DFT results

ordered ScIn0.5Ga0.5O3 [No. 146], uniaxially strained by -2.25% along [11-20]
functional: PBEsol
calculated Eg^dir: 3.156 eV

BaPbTi2O6 [No. 25]
functional: LDA
remark: doubtful: it includes the strain energy of another functional's geometry
ΔEf: -3.00 eV per atom

ZrSi2O6 [No. 21], with the lattice vectors of TiSi2O6
functional: PBEsol
calculated band gap: 4.91 eV

h-BN [No. 194]
functional: HSE06@PBE
calculated Eg^dir: 4.805 eV
experiment: BN (hexagonal (h-BN), P63/mmc): smallest direct gap 6.4 eV (film, 300 K, photocurrent spectroscopy)